DFT results

Compound	Symmetry	Case	Functional	Calculated energy gap [eV]	experiment
ordered AlAs₀.₅Sb₀.₅	P4̄m2	biaxially strained by -1% in the (001) plane	GW (G0W0@PBE)	1.15	-
Al₃B₅P₈	P3m1	using the Al₃B₅As₈ cell parameters	PBE+D3	0.00	-
rutile GeO2	P42/mnm	at 6 GPa	r2SCAN	2.64	GeO2 (rutile, P42/mnm) at ambient pressure: band gap 4.68 eV (10 K, optical absorption)
WMoTe4	Pmmn	+1.5% uniaxial strain along [001]	HSE06@PBE	1.16	-
YScSi2O7	C2	+2% uniaxial strain along [100]	GW (G0W0@PBEsol)	7.21	-
FeCrO₃	R3c	-	HSE06	3.13	FeCrO3 (alloy, R-3c): band gap 1.67 eV (diffuse reflectance at room temperature)
RhCo	P3m1	-	PBEsol	0.00	-
hexagonal sodium antimonide	P6₃/mmc	-	GW (G0W0@PBE)	1.02	band gap 1.1 eV (hexagonal, Na3As type, n-type)
Sc2InN3	I4/mmm	-2.25% uniaxial strain along [001]	GW (G0W0@PBE)	1.46	-
cadmium sulfide	P6₃/mmc	+3% (112̄0) biaxial strain, out-of-plane dimension fixed	HSE06@PBE	1.00	unstrained CdS (hexagonal (greenockite)): band gap 2.42 eV (direct)
SnAuMgLi	F4̄3m	using the LiMgPdSn cell parameters	PBEsol	0.00	-
ordered HgS₀.₅Se₀.₅	P3m1	under uniaxial strain of +1.5% in the [0001] direction, other dimensions fixed	HSEsol	0.00	-
wurtzite zinc selenide	P6₃mc	-	GW (G0W0@PBE)	2.38	band gap 2.8 eV (wurtzite)
ordered Ga₀.₅Al₁.₅O₃	R3	-	PBE0@PBE	7.39	Ga0.5Al1.5O3 (alloy, R-3c): band gap 7.88 eV (film, XPS energy-loss onset)
VTi₂TaSi₄	Pmm2	using the HfTi₂VSi₄ cell parameters	revTPSS	0.00	-
Mg₂AsBr	R3̄m	-	HSE06@PBE	1.42	-
Ti₂ZrN₃	P3̄m1	-	r2SCAN	0.00	-
FeSc₆Te₂	P6̄2m	-	PBEsol	0.00	band gap 0 eV (a metal, no gap)
Ti5SiN8	R-3m	at 10 GPa	GLLB-SC	1.42	-
mercury(II) arsenide	Pn3̄m	-	LAK	0.00	-
ordered Mg₀.₅Zn₀.₅O	P3m1	under uniaxial strain of +2% in the [0001] direction, other dimensions fixed	mBJ	3.30	Mg0.5Zn0.5O (alloy, P63mc): band gap 4.5 eV (film)
Ti₂LaKO₆	Amm2	-	GW (G0W0@PBE)	3.36	-
PtCo₄Fe₃	Cmmm	uniaxial [001] strain of -1.2%	PBEsol	0.00	-
germanium difluoride	Pnma	-	HSE06	5.08	-